Computed values

Hg2S2Se5Te3Zn8 (space group C2) / LDA / mh* (harmonic average over directions) 0.170 m_0 / enthalpy of mixing ΔH_mix from the I-4m2 end members HgZn4SSe4 and HgZn4STe4 11.79 meV atom⁻¹
calcium titanate (space group Imma), neutral oxygen-site vacancy (VO) (3-fold site), 40-atom supercell, referenced to the pure elements / PBEsol / defect formation enthalpy ΔHf 5.43 eV
AlBaCaPt (space group R3m), substitutional strontium on the barium site (SrBa), 1 out of 7 / HSE06 / density of states within about 0.4 eV of the Fermi energy 0.733 states/eV per atom
ordered In0.2Ga0.8Sb (space group I-4), substitutional lead on the gallium site (PbGa), 1 out of 12 / BEEF-vdW / theoretical energy of the lowest unoccupied state relative to the highest occupied state 0.000 eV
Fe4LiP4U (space group Cmmm) / HSE06 (remark: doubtful: it includes the strain energy of another functional's geometry) / E_form -0.29 eV atom⁻¹
CrCoAl5 (space group P4/mmm) / r2SCAN / density of states within about 0.4 eV of the Fermi energy 0.367 states/eV per atom / spin polarization near the Fermi level 3.37 % / maximum local spin moment 3.291 μB
Hf2Ni3CuAl2 (space group P3m1) / r²SCAN+rVV10 / density of states within about 0.2 eV of the Fermi energy 0.353 states/eV per atom
Ba3FeTaNbO9 (space group P3m1) / PBEsol+SOC / net magnetization 0.27 μB/atom
CoZr4(010) (space group Ibam), 12.6 Å thick / r2SCAN / surface energy γ 1.56 J/m2
barium oxide (space group F-43m) / HSE06 / theoretical VBM–CBM gap 3.61 eV [expt.: BaO (Fm-3m): band gap 3.8 eV]
NaSe2Sm(11-20) (space group R-3m), 4.2 Å thick / PBEsol / surface energy γ 0.63 J/m2
CdI2-type SiS2 (space group P-3m1), sheet, 2 layers / rMS-RPBEl / ionization energy 6.43 eV
La2Pt3NiIn2 (space group P3m1), (11-20) surface, 9.1 Å film / r2SCAN / work function φ 3.54 eV
LuO3Y (space group R3c) / r²SCAN+D3(BJ) / average volume per atom 13.9 Å³ per atom
Al3CuIr2Ru2 (space group R-3m) / PET-OMat-S (machine-learned potential) / E_form -0.54 eV atom⁻¹
GaInS3 (space group P6_1), substitutional iridium on the indium site (IrIn), 1 out of 6 / HSE06 / theoretical widest gap in the density of states around EF 0.869 eV / theoretical energy of the lowest unoccupied state relative to the highest occupied state 0.869 eV [expt.: undoped GaInS3 (P61): band gap 2.73 eV (imaging spectroscopic ellipsometry)]
Al2GaNiRh2Ti3 (space group Amm2), substitutional niobium on the titanium site (NbTi) (site 1 of 2), 11.1% Nb substitution / TM / density of states within about 0.4 eV of the Fermi energy 0.547 states/eV per atom
Au6HfMg5 (space group C2/m) / HSE06 / theoretical VBM–CBM gap 0.00 eV
Al3NiPt2 (space group R3m) / OFR2 / density of states within about 0.4 eV of the Fermi energy 0.509 states/eV per atom
In4TaTi5(110) (space group P4/mmm), 8.3 Å thick / r2SCAN / surface energy γ 1.52 J/m2
Ag4Pt (space group I4/m) / AM05 / density of states within about 0.4 eV of the Fermi energy 0.296 states/eV per atom
Bi3CuTi2 (space group P-4m2), neutral copper antisite on the bismuth site (CuBi) (8-fold site), 24-atom supercell, referenced to the pure elements / MACE-MPA-0 (machine-learned potential) / defect formation enthalpy ΔHf 1.11 eV
tungsten tetrachloride (space group C2/m), neutral chlorine self-interstitial (Cl_{i}), 40 atoms per supercell / r2SCAN / theoretical widest gap in the density of states around EF 0.315 eV / theoretical energy of the lowest unoccupied state relative to the highest occupied state 0.182 eV
Cu2GaNi3(10-10) (space group P-3m1), 10.3 Å thick / HSE06 / work function φ 4.62 eV
Ge11Sc20Ta (space group Amm2) / PBEsol / density of states within about 0.4 eV of the Fermi energy 0.742 states/eV per atom
ordered CdS0.6Se0.4 (space group Immm) / PBEsol / density of states within about 0.2 eV of the Fermi energy 0.199 states/eV per atom
C5SiTa4Zr2 (space group Pm), neutral interstitial nitrogen atom (N_{i}), 24 atoms per supercell / PBEsol / density of states within about 0.4 eV of the Fermi energy 0.320 states/eV per atom
Cd2MgSe5Sn2(11-20) (space group R3m), 8.1 Å thick / HSE06 / theoretical VBM–CBM gap 1.28 eV
Ge2SiTi6 (space group P31m), substitutional arsenic on the silicon site (AsSi), 1 out of 6 / r2SCAN / density of states within about 0.4 eV of the Fermi energy 0.607 states/eV per atom
alpha-GeTe (space group R3m), Au substituting for Ge, 1 in 16 / HSE06 (remark: doubtful: it includes the strain energy of another functional's geometry) / energy of substitution 0.42 eV
MgSn3O4 (space group C2/m), sheet, 2 layers / rev-vdW-DF2 / theoretical min. direct gap 1.674 eV
Br2IZr (space group Amm2), neutral bromine-site vacancy (VBr) (site 1 of 3), 32-atom supercell, referenced to the pure elements / r²SCAN+D3(BJ) / defect formation enthalpy ΔHf 4.14 eV